DFT results

Q: What does HSE06 give for Ag2HgSnS2Te2 (space group C2)?
A: The theoretical largest Eg near the Fermi energy is 0.603 eV and the theoretical HOMO-LUMO energy gap ΔEHL is 0.603 eV.

Task: estimate the r²SCAN result for substitutional Sb on the P site in montebrasite (LiHAlPO5) (sublattice concentration 1/4).
Answer: theoretical largest Eg near the Fermi energy 4.412 eV and theoretical HOMO-LUMO energy gap ΔEHL 4.412 eV

Task: estimate the TM result for substitutional W on the Mg site in LiNbO3-type MgTiO3 (sublattice concentration 1/8).
Answer: theoretical largest Eg near the Fermi energy 2.660 eV and theoretical HOMO-LUMO energy gap ΔEHL 0.495 eV
Experiment gives undoped MgTiO3 (geikielite, R-3) a band gap of 3.7 eV.

Q: What does HSE06 give for substitutional Pd on the Zn site in cubic ZnS (sublattice concentration 1/16) (remark: doubtful: the run may have ended in a false, metastable or unconverged electronic or spin state)?
A: The theoretical largest Eg near the Fermi energy is 1.657 eV and the theoretical HOMO-LUMO energy gap ΔEHL is 0.371 eV.
In the lab, ZnS (sphalerite, F-43m) shows a band gap of 3.8 eV (p-type).

Task: estimate the r2SCAN+D3(BJ) result for substitutional Ga on the Pt site in PtBr2I2 (space group P-1) (sublattice concentration 1/6).
Answer: theoretical largest Eg near the Fermi energy 1.059 eV and theoretical HOMO-LUMO energy gap ΔEHL 0.000 eV

Q: What does r2SCAN+rVV10 give for monoclinic In2Ge2O7?
A: The theoretical largest Eg near the Fermi energy is 2.769 eV and the theoretical HOMO-LUMO energy gap ΔEHL is 2.769 eV.
When it is measured, the band gap is 4.43 eV.

Task: estimate the GW (G0W0@r2SCAN) result for a neutral Te vacancy (next to 2 Hg and 2 Zn) in Mg2HgZn2Te5 (space group Imm2) (30-atom cell).
Answer: theoretical largest Eg near the Fermi energy 2.517 eV and theoretical HOMO-LUMO energy gap ΔEHL 2.517 eV

Q: What does DD-r2SCANH give for Bi substituting for Zn in wurtzite ZnTe (space group P63mc) (1 in 18)?
A: The theoretical largest Eg near the Fermi energy is 1.274 eV, the total spin moment ms of the cell is 1 Bohr magnetons and the largest local spin magnetic moment μ_spin is 0.263 Bohr magnetons.
Measurements on ZnTe (P63mc) find a band gap of 2.3 eV (nanostructure, micro-photoluminescence of single nanowires at room temperature).

Q: What does r2SCAN+rVV10 give for a neutral Fe-site vacancy in LaFe3B4O12 (space group R32) (40 atoms/cell) (remark: not the ground state)?
A: The theoretical largest Eg near the Fermi energy is 0.534 eV and the theoretical HOMO-LUMO energy gap ΔEHL is 0.140 eV.

Q: What does MGGAC give for substitutional P on the O site (site 1 of 4) in ordered LaTa0.5Nb0.5O4 (space group P2) (dopant: P, 12.5%)?
A: The theoretical largest Eg near the Fermi energy is 1.102 eV and the theoretical HOMO-LUMO energy gap ΔEHL is 1.102 eV.

Q: What does r²SCAN give for substitutional Fe on the Li site (site 1 of 3) in Li7TaO6 (space group R3) (sublattice concentration 1/28) (remark: doubtful: the run may have ended in a false, metastable or unconverged electronic or spin state)?
A: The theoretical largest Eg near the Fermi energy is 1.686 eV and the theoretical HOMO-LUMO energy gap ΔEHL is 0.000 eV.

Task: estimate the HSE06 result for a neutral As vacancy (next to 4 Al) in InAl3As4 (space group I212121) (32-atom cell).
Answer: theoretical largest Eg near the Fermi energy 0.708 eV and theoretical HOMO-LUMO energy gap ΔEHL 0.000 eV

Task: estimate the DD-PBE0 result for a neutral S-site vacancy (next to 1 Cd and 3 Zn) in Cd2ZnSSe2 (space group P3m1) (36 atoms/cell).
Answer: theoretical largest Eg near the Fermi energy 1.873 eV and theoretical HOMO-LUMO energy gap ΔEHL 1.873 eV

Q: What does GW (G0W0@HSE06) give for K3V5O14 (space group P31m)?
A: The theoretical largest Eg near the Fermi energy is 4.544 eV and the theoretical HOMO-LUMO energy gap ΔEHL is 4.544 eV.

Task: estimate the r²SCAN result for Li2MgRuO4 (space group P2/m).
Answer: theoretical largest Eg near the Fermi energy 0.568 eV and theoretical HOMO-LUMO energy gap ΔEHL 0.383 eV

Task: estimate the PBEsol result for substitutional Ti on the Zn site in chalcopyrite ZnSnP2 (space group I-42d) (sublattice concentration 1/8) (remark: doubtful: the moment doesn't fit the electron count, so bands are partly filled on this k-mesh).
Answer: theoretical largest Eg near the Fermi energy 0.322 eV and theoretical HOMO-LUMO energy gap ΔEHL 0.000 eV
Measurements on undoped ZnSnP2 (chalcopyrite, I-42d) find a band gap of 1.45 eV.